DFT results

Within r²SCAN, MnFePtNi [Cmmm, orthorhombic] is found to have a near-Fermi-level density of states (DOS, window half-width ≈ 0.2 eV) of 0.484 states/eV per atom, a spin polarisation of the electronic states near the Fermi level of -13.01 % and a highest spin moment of any atom of 3.476 μB.
Within PBEsol, NaSb [P4/mmm, tetragonal] (on the lattice of NaPb) is found to have an average distance from each atom to its closest neighbor of 3.330 angstrom and an avg. NN distance at the Sb site (12 neighbors) of 3.389 angstrom.
Within PBE, CaMnSO2 [P4/mmm] is found to have a near-Fermi-level density of states (DOS, window half-width ≈ 0.4 eV) of 0.280 states/eV per atom and a highest spin moment of any atom of 2.465 μB.
Within EAM (force field), TaW6Mo [P2/m, monoclinic] (+2% biaxial strain in the (001) plane) is found to have a volume per atom of 16.5 Å3/atom.
ordered SnGe1.5Si0.5N4 [Cm, monoclinic] (+1.5% biaxial strain in the (001) plane) was studied in PET-OMAD-S (machine-learned potential), where its lowest Γ-point phonon frequency excluding acoustic modes (imaginary reported as negative) equals 122.2 cm⁻¹.
Mo was studied in AM05, where its volume per atom equals 15.3 Å3/atom. Measurements on it find a volume of 15.59 Å³/atom (diffraction).
A two-dimensional crystal of BiInBr6 (+4.8% biaxial strain in its plane) was studied in PBEsol, where its energy relative to the unstrained structure equals 13.14 meV atom⁻¹ and its mean in-plane stress (σxx + σyy)/2 (negative in compression) equals 0.844 N/m.
Y2Sc3N5 [R-3m, rhombohedral] was studied in PET-OMAD-S (machine-learned potential), where its bulk modulus K equals 183 GPa.
HfWO5 [Pm] (+4.5% biaxial strain in the (100) plane) was studied in MACE-MPA-0 (machine-learned potential), where its volume per atom equals 15.5 Å3/atom.
Within r²SCAN, a two-dimensional crystal of ZrSSe is found to have a mean 2D Young's modulus of 73.62 N/m.
Within PBEsol, ordered In0.5Ga0.5As [R3m, rhombohedral] (on the lattice of InGaP2) is found to have a lowest Γ-point phonon frequency excluding acoustic modes (imaginary reported as negative) of 30.54 cm⁻¹.
Within PBEsol, PtHg4 [Im-3m, cubic] is found to have a unit-cell parameter a of 6.245 angstrom, a mass per unit volume of 13.60 g/cc and an average distance from each atom to its closest neighbor of 2.704 angstrom. As measured, it has a = 6.186 Å (diffraction).